First-principles data

With rev-vdW-DF2, we obtain for ordered Mo0.75W0.25TeSe (space group Pm, no. 6) a computed band gap of 0.70 eV. With r2SCAN+D3(BJ), we obtain for a nanosheet of BiHfTe (bilayer, 180° twist, Te on top of Hf) a computed band gap of 0.00 eV. With SG4, we obtain for α′-InAg3 a computed band gap of 0.00 eV. Calculations on titanium diselenide (space group R-3m, no. 166) with DFT-HSE06 yield a computed band gap of 0.00 eV. In experiments on TiSe2 (1T, normal state (1x1x1), P-3m1), the band gap is 0.08 eV (300 K, ARPES). With DFT-PBEsol, we obtain for BiSbO4 (space group I41/a) a computed band gap of 2.25 eV. With DFT (LDA), we obtain for ZrTaNbMoS8 (space group Pm) (2 + 2 superlattice) a computed band gap of 0.00 eV. Calculations on TaCd2N3 (space group Cmc21, no. 36) with DFT-HSE06 yield a computed band gap of 2.24 eV. With DFT-r2SCAN, we obtain for PtCoMgSi2 (space group Amm2, no. 38) (2/2 superlattice) a computed band gap of 0.00 eV. Calculations on PdTeSe (space group P-3m1) (2 + 2 superlattice) with r2SCAN+D3(BJ) yield a computed band gap of 0.00 eV. Calculations on Os2MnCoSn8 (space group P4212) (2 + 2 superlattice) with DFT-PBEsol yield a computed band gap of 0.00 eV. With HSE12s, we obtain for antiperovskite Ca3SnO (space group Pm-3m) (remark: doubtful) a computed band gap of 0.40 eV. Calculations on Heusler Co2FeGe (space group Fm-3m, no. 225) with DFT-HSE06 yield a computed band gap of 0.00 eV. Calculations on Lu4Sb2BiAs (space group R-3m, no. 166) (1/1 superlattice) with DFT-PBEsol yield a computed band gap of 0.00 eV. Calculations on PdLaGe2Si (space group I4mm, no. 107) with WC yield a computed band gap of 0.00 eV. Calculations on PdTmSb (space group F-43m, no. 216) with HSE12 (remark: doubtful: the run may have ended in a false, metastable or unconverged electronic or spin state) yield a computed band gap of 0.00 eV. In the lab, PdTmSb (F-43m) shows a band gap of 0.09 eV (single crystal, Arrhenius fit of resistivity). With HSE12, we obtain for CoMn3 (space group Pmmn, no. 59) a computed band gap of 0.00 eV. Calculations on ordered MnAl0.5Ga0.5 (space group P4/mmm, no. 123) with DFT-HSE06 yield a computed band gap of 0.00 eV. Calculations on YMg2SiGe (space group Cmmm, no. 65) (1/1 superlattice) with DFT-HSE06 yield a computed band gap of 0.00 eV. With HSEsol, we obtain for a sheet of FeCl2 (two layers, parallel, Cl over Cl) (remark: doubtful: the run may have ended in a false, metastable or unconverged electronic or spin state) a computed band gap of 0.00 eV. With DFT-HSE06, we obtain for B2 YMg a computed band gap of 0.00 eV. Calculations on CaRhSi (space group P4/nmm) with DFT-HSE06 yield a computed band gap of 0.00 eV. Calculations on Al3Co4Si (space group P4/mmm, no. 123) with DFT-PBEsol yield a computed band gap of 0.00 eV. With DFT-r2SCAN, we obtain for KRbGd2Se2S2 (space group P2/m) (1 + 1 superlattice) a computed band gap of 2.04 eV. With r2SCAN+rVV10, we obtain for niobium diselenide (space group R-3m, no. 166) a computed band gap of 0.00 eV. Experiment gives NbSe2 (P63/mmc) a band gap of 0 eV (a metal, no gap). Calculations on SnPbTe2 (space group P-6m2) (4 + 4 superlattice) with TASK yield a computed band gap of 0.17 eV. Calculations on ordered PtPdSi0.5Ge0.5 (space group P4/nmm, no. 129) (2/2 superlattice) with DFT-PBEsol yield a computed band gap of 0.00 eV. With DFT (LDA), we obtain for TaNbS4 (space group P-3m1) (2 + 2 superlattice) a computed band gap of 0.00 eV. With DFT-HSE06, we obtain for chalcopyrite magnesium silicon arsenide (space group I-42d, no. 122) a computed band gap of 1.84 eV. Measurements on it find an optical gap of 1.83 eV (at an unstated temperature). Calculations on Ni2Co2ZrMg (space group P-4m2, no. 115) (2/2 superlattice) with HISS yield a computed band gap of 0.00 eV. With DD-RSH-CAM, we obtain for TiGeO4 (space group P21, no. 4) (2/2 superlattice) a computed band gap of 8.33 eV. Calculations on GaLaSe2 (space group Pmn21, no. 31) with vdW-DF-cx yield a computed band gap of 1.69 eV. Calculations on NiIrHfSi3 (space group R3m, no. 160) with DFT-PBEsol yield a computed band gap of 0.00 eV.